DFT results

Crystal, Space group, Case, measured, Functional, Result
vacancy-ordered double perovskite Cs2SnCl6, -, "Cr at the Sn position, 1 in 4", undoped Cs2SnCl6 (Fm-3m): optical gap = 4.66 eV (diffuse reflectance), r2SCAN+rVV10, calculated largest energy gap near the Fermi level 2.789 eV; calculated gap between the highest occupied and lowest unoccupied levels 0.000 eV
trigonal ordered SnSe0.25S1.75, "P3m1, trigonal", -, -, GLLB-SC, calculated smallest valence-to-conduction band gap at the same k-point 2.291 eV
ferroelectric LiNbO3, "R3c, rhombohedral", -, band gap = 4.0 eV (trigonal), r²SCAN, calculated band-gap energy 3.9 eV
AgIO3, P63, -, -, GGA-PBE, bulk modulus B 20 GPa
tetragonal ordered W0.2Mo0.8, "I4/m, tetragonal", "(110) surface plane, 14.8 Å film", -, RPBE, DOS within ~0.2 eV of E_F 0.731 states/eV per atom
rhombohedral Al2 O3, "R3m, rhombohedral", "(11-20) surface plane, 6.1 Å film", Al2 O3 (phase not stated): mean surface energy = 0.905 J/m² (face), rigid-ion Morse (force field), E_surf 2.3 J/m2
BaMg2Bi2, P-3m1, -, -, r2SCAN+rVV10, calculated largest energy gap near the Fermi level 1.013 eV; calculated gap between the highest occupied and lowest unoccupied levels 1.013 eV
S2 Sn1, -, "Br at the S position in a sheet, 1 in 24", -, GGA-PBE, E_vac − E_F 5.3 eV
tetragonal Cr2 O4 Zn1, "I41/amd, tetragonal", "neutral missing O atom, 28-atom cell", -, r²SCAN, calculated largest energy gap near the Fermi level 1.761 eV; calculated gap between the highest occupied and lowest unoccupied levels 1.761 eV
trigonal ordered Hf0.5Zr0.5N, "P-3m1, trigonal", "neutral missing Hf atom, 32-atom cell", -, LAK, DOS within ~0.4 eV of E_F 0.254 states/eV per atom
orthorhombic As1 Ga1 Sc2 Ta2, "F222, orthorhombic", "(110) surface plane, 6.8 Å film", -, r2SCAN+D3(BJ), E_vac − E_F 3.6 eV
PdNiSi2, -, "(010) film, about 11 Å thick (on the ordered crystal's own axes), with Sn for the outermost Si", -, RPBE, E_vac − E_F 4.1 eV